| Formula | Space group | System | Method | Remark | Maximum zone-center phonon frequency (no LO-TO splitting) [cm⁻¹] | expt. |
|---|---|---|---|---|---|---|
| NbTaW2 | P4/mmm | - | SevenNet-0 (machine-learned potential) | without LO-TO splitting | 173 | - |
| β-TaNO | No. 14 | -1.2% uniaxial deformation along [001] | PBE | without LO-TO splitting | 813 | unstrained TaNO (P21/c): highest zone-centre phonon = 835 cm⁻¹ (powder, Raman at ambient conditions) |
| Ca2ScNbO6 | P4/mmm | - | MACE-MPA-0 (machine-learned potential) | without LO-TO splitting | 800 | - |
| GaInPAs | No. 25 | - | PBE | without LO-TO splitting | 306 | - |
| B2 iron monosilicide | - | - | LDA | without LO-TO splitting | 333 | FeSi (cubic B20, P213): highest zone-centre phonon = 436 cm⁻¹ (Raman scattering) |
| ordered Na<sub>1.5</sub>Li<sub>1.5</sub>As | No. 156 | - | PET-MAD-S 1.6 (machine-learned potential) | without LO-TO splitting | 338 | - |
| indium monosulfide (InS) | - | nanosheet, constrained to the InSe lattice | WC | without LO-TO splitting | 271 | - |
| MgHgS2 | R3m | +3% biaxial strain in the (0001) plane, other dimensions held | PBEsol | without LO-TO splitting | 304 | - |
| BAlP2 | P-4m2 | +4.5% shear strain between [110] and [001] | PET-OMat-S (machine-learned potential) | without LO-TO splitting | 667 | - |
| BiCsO<sub>2</sub> | No. 15 | constrained to the RbBiO<sub>2</sub> lattice | AM05 | without LO-TO splitting | 517 | - |
| ordered W<sub>0.5</sub>Mo<sub>0.5</sub>O<sub>3</sub> | No. 38 | under an applied pressure of 3 GPa | PBE | without LO-TO splitting | 963 | - |
| InAl3O6 | R3 | - | MACE-MPA-0 (machine-learned potential) | without LO-TO splitting | 692 | - |
| Cu<sub>3</sub>Co | No. 139 | - | PET-OMat-S (machine-learned potential) | without LO-TO splitting | 260 | - |
| cubic SrSnO3 | Pm-3m | at 5 GPa | PBE | without LO-TO splitting | 699 | - |
| CdZr<sub>4</sub>GeC<sub>2</sub> | No. 187 | - | PET-MAD-S 1.6 (machine-learned potential) | without LO-TO splitting | 566 | - |
| In2GaAlO6 | Cm | - | LDA | without LO-TO splitting | 757 | - |
| ordered In<sub>0.5</sub>Ga<sub>0.5</sub>Sb | No. 156 | +2% [11-20] uniaxial strain, lateral dimensions fixed | PBE+D3 | without LO-TO splitting | 215 | - |
| HgCdSTe | No. 156 | -0.8% equibiaxial strain in (0001) | r2SCAN | without LO-TO splitting | 256 | - |
| Zn3SSe2 | I-4m2 | - | PBEsol | without LO-TO splitting | 295 | - |
| NbTaNa<sub>2</sub>O<sub>6</sub> | No. 225 | under an applied pressure of 12 GPa | PET-MAD-S 1.6+D3(BJ) (machine-learned potential) | without LO-TO splitting | 1038 | - |
| MoS2 | - | sheet, +1% uniaxial strain along a shortest lattice vector | RPBE | without LO-TO splitting | 451 | - |
| lead selenide (PbSe) | - | nanosheet, under an in-plane biaxial strain of +1.2% | optB88-vdW | without LO-TO splitting | 167 | - |
| LiPtCu | Imma | - | SevenNet-0 (machine-learned potential) | without LO-TO splitting | 328 | - |
| ScGaN2 | P4/mmm | at 6 GPa | PBE | without LO-TO splitting | 558 | - |
| ZnGa | No. 123 | constrained to the AgZn lattice | LDA | without LO-TO splitting | 151 | - |
| BePb<sub>4</sub>S<sub>4</sub>Se | No. 8 | - | PET-OMat-S (machine-learned potential) | without LO-TO splitting | 549 | - |
| Hf<sub>2</sub>LaKO<sub>6</sub> | No. 225 | - | PBEsol | without LO-TO splitting | 882 | - |
| CsAlH4 | Pnma | - | PET-MAD-S 1.6 (machine-learned potential) | without LO-TO splitting | 1804 | - |
| CuAl<sub>2</sub> | No. 164 | +2% equibiaxial strain in (0001) | LDA | without LO-TO splitting | 347 | - |
| ordered Si<sub>0.5</sub>Ge<sub>0.5</sub> | No. 25 | - | GFN1-xTB (tight binding) | without LO-TO splitting | 403 | Si0.5Ge0.5 (diamond-type random alloy, Fd-3m): highest zone-centre phonon = 490 cm⁻¹ (film, 300 K, Raman scattering) |
| zirconium disulfide (ZrS<sub>2</sub>) | - | nanosheet | PET-MAD-S 1.6 (machine-learned potential) | without LO-TO splitting | 338 | - |
| PtNiSi | F-43m | - | PBE | without LO-TO splitting | 268 | - |